compound; symmetry; system; method; volume [Å^3/atom]; lab value
zirconium manganese phosphide Zr2Mn3P3; Ama2; -; GGA-PBE; 16.4; -
titanium molybdenum nitride Ti2MoN3; P-3m1; 20 GPa; GGA-PBE; 9.2; -
Na2SiO3; Cmc21; -1.2% biaxial strain in the (010) plane; PBEsol+D3; 12.4; unstrained Na2SiO3 (Cmc21): volume = 12.58 Å³/atom (diffraction)
TiO2; P3221; -; rigid-ion Morse (force field); 19.2; TiO2 (P42/mnm): volume = 10.39 Å³/atom (300 K, diffraction)